When CaC2N2S2 (C2/c) is measured, the volume is 17.37 Å³/atom (diffraction). Calculations on CaC₂N₂S₂ [C2/c] with hybrid DFT (HSE06) yield a V/N of 18 A^3/atom.
With PET-MAD-S 1.6 (machine-learned potential), we obtain for ZrWN [Imma] a V/N of 14 A^3/atom.
Calculations on Sr₃PbO₄ [Amm2] with rVV10 yield a V/N of 18 A^3/atom.
Calculations on NbNi₂ [Cmcm] (biaxially strained by -0.8% in the (001) plane) with DFT (r2SCAN) yield a V/N of 13 A^3/atom.
Calculations on Cu₂HgBr₃I [P1] with DFT-PBEsol yield a V/N of 28 A^3/atom.
Calculations on CuHg2GaTe4 [I-42m] with HSEsol yield a V/N of 30 A^3/atom.
With r²SCAN-L, we obtain for YRhF₆ [R3̄] (remark: doubtful: it relaxed to a cell whose proportions differ from the given one's by over 8%) a V/N of 14 A^3/atom.
Calculations on Ga₂AlNP₂ [I4̄m2] with r²SCAN+rVV10 yield a V/N of 17 A^3/atom.